Simulation summary

When a zirconium atom occupying a niobium lattice site (Zr$_\text{Nb}$) in orthorhombic Cs$_{5}$Nb$_{2}$S$_{4}$Cl$_{9}$ (#71) (1 of 4 replaced) is calculated with HSE06 hybrid DFT, the lattice constant a is 7.422 Å, the lattice constant b is 10.50 Å, the lattice constant c is 16.69 Å, the mean distance from the doped site to its 9 nearest neighbours is 2.678 Å and the change in volume per atom is 0.642 %. When ThCr2Si2-type BaRh$_{2}$As$_{2}$ is calculated with r2SCAN meta-GGA, the lattice constant a is 4.054 Å and the lattice constant c is 13.03 Å. Measurements on it find a = 4.053, c = 12.77 Å (tetragonal ThCr2Si2 type, single crystal X-ray diffraction). We ran r2SCAN meta-GGA on a gallium atom occupying a vanadium lattice site (Ga$_\text{V}$) in cubic Fr$_{2}$VBr$_{6}$ (#225) (1 of 4 replaced) and found that its lattice constant a is 10.93 Å, its mean distance from the doped site to its 6 nearest neighbours is 2.564 Å and its change in volume per atom is 0.941 %. We ran r2SCAN meta-GGA on tetragonal CePdAl$_{3}$ (#107) and found that its lattice constant a is 4.272 Å, its lattice constant c is 10.68 Å, its density is 5.582 g/cm³, its mean distance to the nearest neighbour is 2.588 Å and its shortest distance between two atoms is 2.421 Å. Experimentally, CePdAl3 (I4mm) has a = 4.343, c = 10.578 Å (tetragonal BaNiSn3-type, diffraction). When a gold atom occupying a silver lattice site (Au$_\text{Ag}$) (site 1 of 7) in orthorhombic NiAg$_{11}$Sn$_{4}$ (#25) (1 of 22 replaced) is calculated with r2SCAN meta-GGA, the lattice constant a is 4.756 Å, the lattice constant b is 5.863 Å, the lattice constant c is 10.50 Å, the mean distance from the doped site to its 12 nearest neighbours is 2.963 Å and the change in volume per atom is 0.066 %. We ran r2SCAN meta-GGA on rhombohedral CdZn$_{3}$SeTe$_{3}$ (#160) and found that its lattice constant a is 4.328 Å and its lattice constant c is 42.35 Å. When CoCuAl (F-43m) is calculated with DFT (PBEsol), the lattice constant a is 5.464 Å. We ran r2SCAN+D3(BJ) on a selenium atom occupying a sulfur lattice site (Se$_\text{S}$) (3-fold site) in orthorhombic Sb$_{2}$S$_{3}$ (1 of 24 replaced) and found that its lattice constant a is 11.49 Å, its lattice constant b is 3.842 Å, its lattice constant c is 11.20 Å, its mean distance from the doped site to its 3 nearest neighbours is 2.738 Å and its change in volume per atom is 0.558 %. When trigonal HgMg$_{2}$Se$_{2}$Te (#156) is calculated with HSE06 hybrid DFT, the lattice constant a is 4.371 Å, the lattice constant c is 10.65 Å, the density is 5.038 g/cm³, the mean distance to the nearest neighbour is 2.645 Å and the mean distance from Se to its 4 nearest neighbours is 2.625 Å. We ran r2SCAN meta-GGA on hexagonal Nb$_{2}$BGe (#194) and found that its lattice constant a is 3.278 Å and its lattice constant c is 12.80 Å. We ran r2SCAN meta-GGA on a tellurium atom occupying a sulfur lattice site (Te$_\text{S}$) (next to 1 Ag and 3 In) in orthorhombic AgInS$_{2}$ (#31) (1 of 16 replaced) and found that its lattice constant a is 4.172 Å, its lattice constant b is 8.384 Å, its lattice constant c is 5.796 Å, its mean distance from the doped site to its 4 nearest neighbours is 2.914 Å and its change in volume per atom is 1.517 %. When cubic Pd$_{6}$BBi$_{2}$ (#225) is calculated with r2SCAN meta-GGA, the lattice constant a is 8.425 Å, the density is 11.86 g/cm³, the mean distance to the nearest neighbour is 2.308 Å and the shortest distance between two atoms is 2.117 Å.